First-principles data

crystal  space group  functional  ΔHf [eV/atom]  experimental value
OsTeS  P213, no. 198  r2SCAN  -0.24  -
Ti10O19  C2/m, no. 12  r2SCAN  -3.29  Ti10O19 (phase not stated): formation enthalpy = -8967.7 kJ/mol (298 K)
Th4Ge3Bi  Pm-3m, no. 221  r²SCAN+rVV10  -0.83  -
CuZn23O24  C2/m, no. 12  r²SCANh  -1.53  -
B1 YSb  -  r²SCAN+rVV10  -1.41  formation enthalpy = -249.3 kJ/mol (powder, high-temperature direct synthesis calorimetry)
Cs7LiPt4Br8Cl16  P2, no. 3  HSEsol  -1.31  -
Ti2ReBe  Pmma  PBEsol  -0.29  -
In2GaAlO6  Pna21, no. 33  r2SCAN  -2.22  -